First-principles data

formula	space group	system	functional	remark	result	measured
In2GaAl2As5	R3m	-	DFT (PBEsol)	-	energy of formation -0.29 eV/atom	-
As2K3Na6P	Immm	-	HSE06 hybrid DFT	-	lattice constant a 5.173 Å; lattice constant b 7.308 Å; lattice constant c 15.50 Å; density 2.471 g/cm³; mean distance to the nearest neighbour 3.138 Å; shortest distance from K to its first shell of neighbours 3.143 Å	-
Cs5H3F2	C2/m	-2.4% biaxial strain in the (001) plane	r2SCAN+D4	-	calculated smallest direct gap 3.228 eV	-
GePb6Sn	P3m1	-	DFT-LDA	-	volume 34.5 Å³/atom	-
AsCaMn	P4/nmm	-	rVV10	-	lowest optical phonon at the zone centre (negative if imaginary) 116.2 cm⁻¹	-
CuO	P42/mmc	-	DFT (PBEsol)	-	elastic constant C13 148.9 GPa; elastic constant C33 377.7 GPa; elastic constant C44 8.42 GPa; Poisson's ratio (Hill average) 0.436	CuO (C2/c): Poisson's ratio 0.31 (polycrystal, measured elastic data extrapolated to full density)
SrCa2As2	P-3m1	-1.2% biaxial strain in the (0001) plane	r2SCAN+D3(BJ)-ATM	-	volume 29.8 Å³/atom	-
O9Se4	R-3	under biaxial strain of -2% in the (0001) plane	DFT-LDA	-	volume 11.6 Å³/atom	-
Nb3Ta2Ti	P4/mmm	+3% [110] uniaxial strain, lateral dimensions fixed	HSE06 hybrid DFT	-	density of states within about 0.2 eV of the Fermi level 1.430 states/eV per atom; energy relative to the unstrained cell 10.30 meV/atom; uniaxial stress, positive in tension 5.739 GPa	-
HfNiSi4Ti2	Pm	-	HISS+SOC	-	density of states within about 0.2 eV of the Fermi level 0.365 states/eV per atom	-
Bi2CaOS3	Cm	-	SevenNet-0 (machine-learned potential)	-	energy of mixing from CaBi2O4 and CaBi2S4 in the C2/m structure 66.97 meV/atom	-
Al2NP	Pmn21	-	PET-OMAD-S (machine-learned potential)	-	lowest optical phonon at the zone centre (negative if imaginary) 112.1 cm⁻¹	-
Ag2BiGaS4	I-4	-	DFT (PBEsol)	-	volume 23.9 Å³/atom	-
Al3Ir2PdZr3	P-62m	-	SevenNet-l3i5 (machine-learned potential)	-	shear modulus (Hill average) 25.88 GPa; Young's modulus (Hill average) 73.52 GPa; elastic constant C11 219.4 GPa; elastic constant C12 154.5 GPa; elastic constant C13 146.2 GPa; elastic constant C33 144.3 GPa	-
AsCuLi2	P63/mmc	-	r2SCAN+SOC	-	energy of formation -0.59 eV/atom	-
hcp Ag	-	-	TPSS	-	calculated band gap 0.00 eV	Ag (phase not stated): band gap 0 eV (a metal, no gap)
As4GaIn4P	R3m	under biaxial strain of +1.5% in the (0001) plane	r2SCAN meta-GGA	-	lattice constant a 4.293 Å; lattice constant c 51.45 Å; density 5.215 g/cm³; mean distance to the nearest neighbour 2.574 Å; shortest distance from Ga to its first shell of neighbours 2.367 Å; longest distance from Ga to its first shell of neighbours 2.582 Å	-
HfMo2SiC4	P3m1	-	DFT (PBEsol)	without LO-TO splitting	top optical phonon 763 cm-1	-
Ga3PSb2	I-4m2	at 1.5 GPa	DFT (PBEsol)	-	lowest optical phonon at the zone centre (negative if imaginary) 44.95 cm⁻¹; mean lattice thermal conductivity at 300 K 16.43 W/(m K); lattice thermal conductivity across the c axis at 300 K 17.91 W/(m K); mean lattice thermal conductivity at 300 K with a single isotope of each element 16.76 W/(m K)	-
ScAlN2	R3m	-	DFT (PBEsol)	-	lowest optical phonon at the zone centre (negative if imaginary) 70.74 cm⁻¹; mean electronic relative permittivity 5.993; long-wavelength refractive index (mean over directions) 2.448; birefringence (extraordinary less ordinary index) -0.077	-
As3Li2Ni4P	Amm2	-	DFT (PBEsol)	-	longitudinal speed of sound in a polycrystal 4.714 km/s; transverse speed of sound in a polycrystal 1.979 km/s; elastic Debye temperature 274.1 K	-
CaSScSe	R3m	-	DFT (PBEsol)	-	density of states within about 0.2 eV of the Fermi level 0.428 states/eV per atom; mean Fermi velocity 4.974 10⁵ m/s; shear modulus (Hill average) 50.04 GPa; Young's modulus (Hill average) 123.1 GPa; elastic constant C11 138.2 GPa; elastic constant C12 36.23 GPa	-
RbInSbH	P3m1	on the lattice of RbGaSbH	r2SCAN meta-GGA	-	lowest optical phonon at the zone centre (negative if imaginary) 78.58 cm⁻¹; mean electronic relative permittivity 7.177; long-wavelength refractive index (mean over directions) 2.679	-
GaMgNbOs	F-43m	-	CAM-B3LYP	-	volume 15.3 Å³/atom	-
IO3Tl	R3m	-	rSCAN	-	calculated band gap 3.04 eV	-
AgLa3	P4/mmm	-	DFT-LDA	doubtful: it includes the strain energy of another functional's geometry	energy of formation -0.07 eV/atom	-
Al4N5Sc	I4/m	-	r2SCAN meta-GGA	without LO-TO splitting	top optical phonon 747 cm-1	-
Al6Y2Zn	C2/m	-	r2SCAN+SOC	-	density of states within about 0.2 eV of the Fermi level 0.269 states/eV per atom	-
Cu3Nb2O8	P-1	-	rVV10	not the ground state; doubtful: it includes the strain energy of another functional's geometry	energy of formation -1.73 eV/atom	-
Cu2SbSn	P-6m2	-	DFT (PBEsol)	-	density of states within about 0.4 eV of the Fermi level 0.372 states/eV per atom; highest zone-centre vibration of the computed cell 228.0 cm⁻¹	-
AlSb	P63/mmc	under biaxial strain of +1% in the (0001) plane	r2SCAN meta-GGA	-	lowest optical phonon at the zone centre (negative if imaginary) 113.0 cm⁻¹	-
Sn2P2Te5	P-3m1	-	rSCAN	doubtful: it includes the strain energy of another functional's geometry	energy of formation 0.05 eV/atom	-